Calculated properties

As measured, C (Fd-3m) has a volume of 5.67 Å³/atom (293 K, diffraction). DFT-PBE gives cubic diamond (carbon) a volume of 5.7 Å³/atom.

DFT-PBE gives Li2TaNbO6 in R-3 a formation energy of -2.62 eV/atom.

DFT-PBE predicts that CaCd$_{2}$P$_{2}$ in P-3m1 (under biaxial strain of +2% in the (0001) plane) has an electron effective mass of 0.18 m_e.

In the lab, unstrained HgPSe3 (monoclinic, C2/c) shows a density of 6.15 g/cm³ (calculated from X-ray cell). PBE+D3(BJ) predicts that HgPSe$_{3}$ in C2/m (under biaxial strain of +1% in the (001) plane) has a lattice constant a of 6.672 Å, a lattice constant b of 11.47 Å, a lattice constant c of 7.026 Å, a density of 6.123 g/cm³, a mean distance to the nearest neighbour of 2.327 Å and a shortest distance from Se to its first shell of neighbours of 2.201 Å.

DFT-PBE predicts that HfTaW in Imma (fixed HfVW cell) has a density of states within about 0.2 eV of the Fermi level of 0.857 states/eV per atom.

PBEsol0 gives ScGa$_{2}$AlO$_{6}$ in R3 a calculated smallest direct gap of 6.699 eV.

DFT-r2SCAN predicts that InGaAs$_{2}$ in Aem2 has a lattice constant a of 8.348 Å, a lattice constant b of 8.325 Å, a lattice constant c of 11.73 Å, a density of 5.450 g/cm³, a mean distance to the nearest neighbour of 2.500 Å and a shortest distance from Ga to its first shell of neighbours of 2.455 Å.

DFT-PBEsol gives MgCdZn$_{2}$S$_{4}$ in P3m1 an electron effective mass of 0.16 m_e.

GW (G0W0 from LDA) predicts that HfSSe in P3m1 has a calculated band gap of 1.12 eV.

PET-OMAD-S (machine-learned potential) gives YSc$_{2}$In$_{3}$N$_{6}$ in P4mm (P4mm atomic arrangement with 40% mixed pairs) a volume of 12.4 Å³/atom.

DFT-PBE predicts that HgZn$_{5}$S$_{3}$Se$_{3}$ in P3m1 has an electron effective mass of 0.10 m_e.

When unstrained Al2O3 (corundum, R-3c) is measured, the refractive index is 1.76 (average value). When unstrained Al2O3 (phase not stated) is measured, the electronic permittivity is 3.1 (square of refractive index). DFT-PBEsol predicts that θ-aluminum oxide (+2% uniaxial deformation along [001], cell otherwise fixed) has a lowest optical phonon at the zone centre (negative if imaginary) of 189.0 cm⁻¹, a mean electronic relative permittivity of 3.213 and a long-wavelength refractive index (mean over directions) of 1.792.

DFT-PBEsol gives Hf$_{2}$TiSiO$_{8}$ in I-4m2 a volume of 11.3 Å³/atom.

Measurements on KNbO3 (Amm2) find a volume of 12.94 Å³/atom (diffraction). DFT-PBE gives orthorhombic potassium niobium oxide (starting from the Pm structure) a volume of 13.4 Å³/atom.

Measurements on Co (Fm-3m) find a volume of 11.13 Å³/atom (291 K, diffraction). DFT-r2SCAN predicts that fcc cobalt has a volume of 10.9 Å³/atom.

PBE+D3(BJ) gives LaOBiS2 in P4/nmm (+0.75% uniaxial strain along [110]) a lowest optical phonon at the zone centre (negative if imaginary) of -54.71 cm⁻¹.

DFT-PBE predicts that Nb$_{2}$AsP in Cm has a calculated band gap of 0.00 eV.

DFT-r2SCAN predicts that hafnium monosilicide in Cmmm has a lowest optical phonon at the zone centre (negative if imaginary) of 94.40 cm⁻¹.

DFT-PBEsol gives CsNaCd$_{8}$Sb$_{6}$ in Pmmm a calculated band gap of 0.00 eV.

DFT (LDA) gives PbSrHf$_{2}$O$_{6}$ in Fm-3m (remark: without LO-TO splitting) a highest zone-center phonon of 891 cm-1.

Measurements on Cs2O (R-3m) find a smallest direct gap of 2.2 eV (powder, 4.2 K, optical absorption). DFT-r2SCAN predicts that Cs2O in R-3m has a calculated smallest direct gap of 1.255 eV.

vdW-DF2 gives Mg$_{3}$CdSnSiO$_{8}$ in R3m an electron effective mass of 0.27 m_e.

DFT-r2SCAN predicts that GaAl$_{3}$As$_{3}$Bi in R3m has a volume of 25.0 Å³/atom.

DFT-PBEsol predicts that PbLaFe$_{2}$O$_{6}$ in R32 has a density of states within about 0.2 eV of the Fermi level of 0.366 states/eV per atom, a spin polarisation near the Fermi level of -51.59 % and a largest spin moment on one atom of 2.695 μB.

DFT-PBEsol gives Ga$_{2}$Al$_{2}$PAs$_{3}$ in P-4m2 ((001)-plane biaxial strain: +1%, cell clamped out of plane) (remark: doubtful) a static dielectric constant of 13.3.

PET-MAD-S 1.6 (machine-learned potential) gives lithium strontium aluminum fluoride in P312 a lowest optical phonon at the zone centre (negative if imaginary) of 93.22 cm⁻¹.

GFN1-xTB (tight binding) gives tungsten triselenide in P-42$_{1}$m (under biaxial strain of +1.6% in the (001) plane) (remark: doubtful: it relaxed to a cell whose proportions differ from the given one's by over 8%) an energy relative to the unstrained cell of 0.843 meV/atom and a mean in-plane stress, positive in tension of 0.260 GPa.

DFT-PBE gives GeBiSbTe4 in C2/m ((001) in-plane biaxial strain of +2%) (remark: doubtful: the average over energy may be far from the value at the Fermi level itself, and can even change the other way) a density of states within about 0.4 eV of the Fermi level of 0.444 states/eV per atom.

HSE06@PBE gives Al$_{2}$SeS in R3m a calculated band gap of 2.01 eV.

AM05 predicts that BaSrRu$_{2}$O$_{6}$ in Imm2 has a density of states within about 0.2 eV of the Fermi level of 0.532 states/eV per atom, a spin polarisation near the Fermi level of -15.76 % and a largest spin moment on one atom of 1.160 μB.

PBE+D3(BJ) gives MgPbO$_{2}$I$_{2}$ in Pmm2 a volume of 23.9 Å³/atom.

In the lab, Se (R-3) shows a band gap of 1.9 eV (rhombohedral (Se6 rings)). PBE0@PBE gives selenium in R-3 a calculated band gap of 2.72 eV.